DFT results

* trigonal GeSiCSn (P3m1): PBEsol DOS near EF (about ±0.2 eV) 0.067 states/eV per atom
* CdI2-type MgBr2 (P-3m1), -0.5% biaxial strain in the (0001) plane: GW (G0W0@PBE) calculated Eg^dir 6.470 eV [expt.: unstrained MgBr2 (P-3m1): band gap 8.2 eV]
* HfO2 (P42/nmc): WC calculated Eg^dir 4.655 eV [expt.: HfO2 (monoclinic, P21/c): smallest direct gap 5.61 eV (powder, 300 K, diffuse reflectance)]
* wurtzite BP (P63mc), at p = 2.5 GPa: LDA (remark: without LO-TO splitting) top zone-centre optical mode 829 1/cm [expt.: BP (zinc blende, F-43m) at ambient pressure: highest zone-centre phonon 794 cm⁻¹ (300 K, Raman scattering)]
* ilmenite-type ZnSnO3 (R-3), +1% biaxial strain parallel to (0001): rigid-ion Morse (force field) (remark: without LO-TO splitting) top zone-centre optical mode 745 1/cm
* cubic CuAl (Pm-3m): r2SCAN+rVV10 DOS near EF (about ±0.2 eV) 0.294 states/eV per atom, average Fermi velocity 9.106 10⁵ m/s
* orthorhombic MoO3 (Cmcm), +2% biaxial strain parallel to (010): rev-vdW-DF2 V/N 13 A^3/atom [expt.: unstrained MoO3 (Pnma): volume 12.69 Å³/atom (diffraction)]
* tetragonal Au2In5 (I4/mmm), at p = 8 GPa: MACE-MPA-0 (machine-learned potential) V/N 21 A^3/atom
* monoclinic AlB7N8 (Cm), at p = 4 GPa: PBE+D3(BJ) calculated Eg^dir 1.884 eV
* orthorhombic CdSnSbCl (Amm2): PET-OMAD-S (machine-learned potential) V/N 25 A^3/atom
* KCl: r2SCAN+rVV10 bulk modulus B0 21 GPa [expt.: bulk modulus 17.4 GPa (ultrasonic)]
* rhombohedral Na6InAuS4 (R-3): PET-OMat-S (machine-learned potential) V/N 26 A^3/atom
* rhombohedral Sn2CGe (R3m): SevenNet-l3i5 (machine-learned potential) min. optical phonon freq. at Γ (imag. as negative) 34.18 1/cm
* tetragonal W2P (I41/amd): PBE ΔHf 0.5 eV per atom
* Mg3ScGaO6 (R3m), +0.75% shear strain between [1-100] and [0001]: r²SCAN me* 0.51 m_0
* monoclinic NiPdSi2 (P21), at p = 12 GPa: CHGNet 0.3.0 (machine-learned potential) V/N 12 A^3/atom
* orthorhombic Co3NiSi8 (Cmmm), +0.8% biaxial strain parallel to (001): PBEsol longest Ni–neighbour distance in the first coordination sphere 2.346 angstrom, lattice strain Δd/d0 of the (001) planes -0.646 %
* hexagonal NaO (P-62m), -2.4% biaxial strain parallel to (11-20): LDA calculated Eg^dir 2.502 eV
* AuAlO3 (C2/c): PBE ΔHf -1.3 eV per atom
* orthorhombic ordered Ge0.25Si0.75 (Pmn21), +1.5% biaxial strain parallel to (010): Tersoff (force field) V/N 21 A^3/atom
* trigonal MgZnPI (P3m1): PBE+D3 me* 0.19 m_0
* monoclinic InAlPAs (Pm), uniaxial strain ε = -1.5% along [010]: r²SCAN (remark: doubtful) me* 0.34 m_0
* Hf2TiSe6 (R-3), +2.4% uniaxial strain along [11-20]: PBE+D3(BJ) calculated band gap Eg 0.0 eV
* 1T-SnSe2, +2.25% axial strain along [11-20] at fixed cross-section: PET-OMat-S+D3(BJ) (machine-learned potential) (remark: without LO-TO splitting) top zone-centre optical mode 239 1/cm